* H3S2 (P1): rev-vdW-DF2 calculated smallest direct gap 3.554 eV
* Cd2Y (Cmcm, No. 63): DFT-r2SCAN average volume per atom 24.0 Å3/atom; vs observed: Cd2Y (P-3m1): volume 24.09 Å³/atom (diffraction)
* CoCdSe2 (P-4m2, No. 115): RPA@PBEsol (remark: not the ground state; doubtful: it includes the strain energy of another functional's geometry) enthalpy of formation -0.16 eV atom⁻¹
* Al3Ni2U (P6/mmm, No. 191): DFT-HSE06 (remark: not the ground state; doubtful) enthalpy of formation -0.63 eV atom⁻¹
* Sn7S2SeTe4 (R3m, No. 160): DFT-r2SCAN enthalpy of formation -0.31 eV atom⁻¹
* Cs2NaScCl6 double perovskite (Fm-3m), on the lattice of Cs2NaTbCl6: PET-OMat-S (machine-learned potential) polycrystalline P-wave velocity 2.798 km/s, aggregate shear-wave velocity VS 1.614 km/s, elastic-constant Debye temperature TD 167.0 K
* AgNCO (Cm, No. 8): HSE06+D3(BJ) calculated band gap Eg 3.75 eV
* Pd4Co3Fe3 (P3m1, No. 156): DFT-r2SCAN cell parameter a 2.672 Å, unit cell dimension c 21.14 Å, volumetric mass density 9.781 g/cc, mean nearest-neighbour (NN) spacing 2.541 Å